{"compound": "CuScS2", "space_group": "R3m", "method": "DD-PBE0+SOC", "theoretical lowest direct band-gap energy E_dir [eV]": 2.225, "measured": "CuScS2 (P3m1): smallest direct gap = 2.3 eV (optical absorption)"}